{"formula": "In2SnTe", "sg": "R3m, rhombohedral", "xc": "r2SCAN+rVV10", "magnetic moment [μB/atom]": 0.00}
{"formula": "Cu2FeAlO4", "sg": "R-3m, rhombohedral", "xc": "r2SCAN+U", "G [GPa]": 63, "E [GPa]": 169}
{"formula": "CuCdNb4Br4F24(001) surface", "sg": "P-1, triclinic", "xc": "r2SCAN+rVV10", "ionization potential (IP) [eV]": 8.10}
{"formula": "K3BN2", "sg": "P21/c, monoclinic", "case": "NM calculation", "xc": "r2SCAN meta-GGA", "volume per atom [A^3/atom]": 19.4}
{"formula": "Bi2CoTe5", "sg": "P-1, triclinic", "xc": "r2SCAN+rVV10", "magnetic moment [μB/atom]": 0.00}
{"formula": "W3SiN5", "sg": "C2/m, monoclinic", "xc": "r2SCAN meta-GGA", "magnetic moment [μB/atom]": 0.00}
{"formula": "VMo", "sg": "Pm-3m, cubic", "xc": "DFT (PBEsol)", "compression modulus [GPa]": 246}
{"formula": "Li3MnAl2NbO7", "sg": "P3m1, trigonal", "xc": "r2SCAN+U", "maximum local magnetic moment [Bohr magnetons]": 3.73, "saturation magnetization [T]": 0.00, "FM stabilisation energy against the most favourable competing order [meV per magnetic atom]": -386}
{"formula": "InSnSiN3", "sg": "Cc", "xc": "r2SCAN+rVV10", "E_f [eV/atom]": -0.36}
{"formula": "Rh2O3(II)-type Al2O3", "xc": "AFQMC on cohesion (against r2SCAN)", "ΔE_coh (AFQMC − DFT) [eV/atom]": 0.00}
{"formula": "CaHgSn", "sg": "Pnma, orthorhombic", "xc": "r2SCAN+rVV10", "E_f [eV/atom]": -0.57}
{"formula": "Gd2Mo2O7", "sg": "I41/a, tetragonal", "expt.": "Gd2Mo2O7 (cubic pyrochlore, Fd-3m): saturation moment per atom = 1.436 μB (powder, 2.5 K, magnetisation)", "xc": "r2SCAN+U", "saturation magnetization [T]": 1.50, "FM stabilisation energy against the most favourable competing order [meV per magnetic atom]": 1}